DFT results

At the GGA-PBEsol level, Ge1 N2 O1 Si1 (space group Cc) (remark: without LO-TO splitting) shows a maximum zone-center phonon frequency (no LO-TO splitting) of 982 1/cm.
According to DFT-LDA, zinc-blende SiGe (space group F-43m) (+0.5% biaxial strain in the (001) plane) (remark: without LO-TO splitting) has a maximum zone-center phonon frequency (no LO-TO splitting) of 409 1/cm. Experiment gives Si0.5Ge0.5 (diamond-type random alloy, Fd-3m) a highest zone-centre phonon of 490 cm⁻¹ (film, 300 K, Raman scattering).
At the PET-MAD-S 1.6 (machine-learned potential) level, a two-dimensional crystal of ordered InSe0.5S0.5 (ε_biax = -1.2% in plane) (remark: without LO-TO splitting) shows a maximum zone-center phonon frequency (no LO-TO splitting) of 290 1/cm.
According to r2SCAN meta-GGA, Ge1 O4 Ti1 (space group P63mc) (remark: without LO-TO splitting) has a maximum zone-center phonon frequency (no LO-TO splitting) of 1053 1/cm.